DFT results

Compound, Symmetry, Case, Functional, Remark, Result, experiment
monoclinic GaAl6Sb3As4, "C2/m, #12", -, r2SCAN meta-GGA, -, "near-Fermi-level density of states (DOS, window half-width ≈ 0.4 eV) 0.329 states/eV per atom; Hill-averaged shear modulus GH 32.79 GPa; Young's modulus E in the Hill approximation 85.36 GPa; polycrystalline Poisson's ratio ν (Hill average) 0.302; polycrystalline longitudinal elastic wave velocity vl 4.730 km/s; transverse elastic wave velocity in the polycrystal 2.520 km/s", -
monoclinic Nb6C5, -, -, WC, -, "near-Fermi-level density of states (DOS, window half-width ≈ 0.4 eV) 0.359 states/eV per atom", -
rhombohedral PrNiO3, -, -, DFT (PBEsol), -, "near-Fermi-level density of states (DOS, window half-width ≈ 0.4 eV) 1.405 states/eV per atom; spin polarisation near the Fermi level 72.71 %; maximum site-projected spin moment 1.620 Bohr magnetons", -
Cd5HgS4Se2, P-3m1, -, r2SCAN+SOC, doubtful, "near-Fermi-level density of states (DOS, window half-width ≈ 0.4 eV) 0.171 states/eV per atom", -
orthorhombic MnFeAl, "Fmm2, #42", -, rev-vdW-DF2, -, "near-Fermi-level density of states (DOS, window half-width ≈ 0.4 eV) 1.157 states/eV per atom; spin polarisation near the Fermi level 10.79 %; maximum site-projected spin moment 0.269 Bohr magnetons", -
trigonal ZrNb2ReS8, "P3m1, #156", (0001) plane strained biaxially by -0.8%, HSE06+D3(BJ), -, "near-Fermi-level density of states (DOS, window half-width ≈ 0.4 eV) 0.309 states/eV per atom; spin polarisation near the Fermi level -32.70 %; maximum site-projected spin moment 0.534 Bohr magnetons", -
WTiC2, P31m, -, r2SCAN+SOC, -, "near-Fermi-level density of states (DOS, window half-width ≈ 0.4 eV) 0.409 states/eV per atom", -
monoclinic La6SbAs3Se2, "C2, #5", lattice parameters set to Y6SbAs3Se2 values, DFT (PBEsol), -, "near-Fermi-level density of states (DOS, window half-width ≈ 0.4 eV) 0.313 states/eV per atom", -
monoclinic ScAl, "P2_1/m, #11", -, r2SCAN meta-GGA, -, "near-Fermi-level density of states (DOS, window half-width ≈ 0.4 eV) 0.894 states/eV per atom; highest zone-center phonon frequency of the computed cell 355.8 cm⁻¹", -
Ta4Nb4MnFe, Cmmm, -, r2SCAN+rVV10, -, "near-Fermi-level density of states (DOS, window half-width ≈ 0.4 eV) 0.756 states/eV per atom", -
monoclinic Sc4Pd3PtZn2, "Cm, #8", -, HISS, -, "near-Fermi-level density of states (DOS, window half-width ≈ 0.4 eV) 0.449 states/eV per atom; mixing energy relative to Sc2Pd2Zn and Sc2Pt2Zn in the Immm structure -6.155 meV atom⁻¹", -
CrCo2, C2/m, on the lattice of CrRh2, DFT (PBEsol), -, "near-Fermi-level density of states (DOS, window half-width ≈ 0.4 eV) 1.544 states/eV per atom; spin polarisation near the Fermi level -38.03 %; highest zone-center phonon frequency of the computed cell 173.5 cm⁻¹", -
monoclinic Mo3Pt, "P2/m, #10", -, r2SCAN+SOC, -, "near-Fermi-level density of states (DOS, window half-width ≈ 0.4 eV) 0.800 states/eV per atom", -
monoclinic ordered TaPTe0.75Se0.25, "C2, #5", -, SG4, -, "near-Fermi-level density of states (DOS, window half-width ≈ 0.4 eV) 0.450 states/eV per atom; mixing energy relative to TaPSe and TaPTe in the Immm structure 15.80 meV atom⁻¹", -
orthorhombic Hf2TiCoV4Ge4, "Amm2, #38", P = 15 GPa, HSE06 hybrid DFT, -, "near-Fermi-level density of states (DOS, window half-width ≈ 0.4 eV) 0.449 states/eV per atom", -
CuZnAl4, I41/amd, -, r2SCAN+rVV10, -, "near-Fermi-level density of states (DOS, window half-width ≈ 0.4 eV) 0.236 states/eV per atom", -
trigonal Pd9MgZn2, "P-3m1, #164", -, HSE06 hybrid DFT, -, "near-Fermi-level density of states (DOS, window half-width ≈ 0.4 eV) 0.655 states/eV per atom; highest zone-center phonon frequency of the computed cell 254.4 cm⁻¹; mixing energy relative to Pd3Zn and Pd3Mg in the Pm-3m structure 1.793 meV atom⁻¹", -
monoclinic InGaAlBSb4, "Pm, #6", -, LAK, -, "near-Fermi-level density of states (DOS, window half-width ≈ 0.4 eV) 0.051 states/eV per atom", -
LaCeNi2O6, R32, -, DFT-LDA, "doubtful: the average over energy may be far from the value at the Fermi level itself, and can even change the other way", "near-Fermi-level density of states (DOS, window half-width ≈ 0.4 eV) 1.189 states/eV per atom", -
TaAu2Ga, Cmmm, -, TM, -, "near-Fermi-level density of states (DOS, window half-width ≈ 0.4 eV) 0.480 states/eV per atom", -
CaNi4S6O2, R-3m, -, HSE03, -, "near-Fermi-level density of states (DOS, window half-width ≈ 0.4 eV) 0.252 states/eV per atom; spin polarisation near the Fermi level 95.79 %; maximum site-projected spin moment 1.042 Bohr magnetons", -
Mg4Mn4SnSi2Ge, I4mm, -, SCAN, -, "near-Fermi-level density of states (DOS, window half-width ≈ 0.4 eV) 0.475 states/eV per atom; spin polarisation near the Fermi level -14.78 %; maximum site-projected spin moment 3.530 Bohr magnetons", -
orthorhombic MgIn2Sc3Cu6, "Immm, #71", -, r2SCAN meta-GGA, -, "near-Fermi-level density of states (DOS, window half-width ≈ 0.4 eV) 0.452 states/eV per atom; highest zone-center phonon frequency of the computed cell 291.1 cm⁻¹; mixing energy relative to MgScCu2 and InScCu2 in the Fm-3m structure 3.011 meV atom⁻¹", -
rhombohedral Pt3STe3Se2, "R3, #146", -, r2SCAN+D3(BJ), -, "near-Fermi-level density of states (DOS, window half-width ≈ 0.4 eV) 0.294 states/eV per atom; highest zone-center phonon frequency of the computed cell 255.3 cm⁻¹", -
orthorhombic CrFePd8Au2, "Fmmm, #69", -, v2-sregTM, not the ground state, "near-Fermi-level density of states (DOS, window half-width ≈ 0.4 eV) 0.994 states/eV per atom; spin polarisation near the Fermi level 7.16 %; maximum site-projected spin moment 3.315 Bohr magnetons", -
monoclinic Ba2Ca4Sr3Mg3, "C2/m, #12", -, SG4, -, "near-Fermi-level density of states (DOS, window half-width ≈ 0.4 eV) 1.119 states/eV per atom; mixing energy relative to Ba2SrMg and Ca2SrMg in the P4/mmm structure 5.648 meV atom⁻¹", -
monoclinic Hf2TiSnS4Se4, "C2/m, #12", -, HSE06+D3(BJ), -, "near-Fermi-level density of states (DOS, window half-width ≈ 0.4 eV) 0.075 states/eV per atom", -
CsCl-type AlRu, -, -, DFT-LDA, -, "near-Fermi-level density of states (DOS, window half-width ≈ 0.4 eV) 0.740 states/eV per atom; Hill-averaged shear modulus GH 119.2 GPa; Young's modulus E in the Hill approximation 305.2 GPa; elastic constant C11 358.3 GPa; elastic constant C12 169.1 GPa; elastic constant C44 139.1 GPa", "shear modulus = 106 GPa (polycrystal, experimental column of Table 8), Young's modulus = 271 GPa (polycrystal, experimental column of Table 8)"
orthorhombic IrGe, "Pnma, #62", -, DFT (PBEsol), -, "near-Fermi-level density of states (DOS, window half-width ≈ 0.4 eV) 0.527 states/eV per atom", -
rhombohedral ordered Sr0.5Ca1.5Ag3Ge, "R3m, #160", -, HSE06 hybrid DFT, -, "near-Fermi-level density of states (DOS, window half-width ≈ 0.4 eV) 0.325 states/eV per atom", -
tetragonal AgPd2Sn, "P4/mmm, #123", -, r2SCAN meta-GGA, -, "near-Fermi-level density of states (DOS, window half-width ≈ 0.4 eV) 0.420 states/eV per atom", -
tetragonal ordered Ta2.5Nb0.5Si, "P-4m2, #115", -, r2SCAN+D3(BJ)-ATM+SOC, -, "near-Fermi-level density of states (DOS, window half-width ≈ 0.4 eV) 0.879 states/eV per atom", -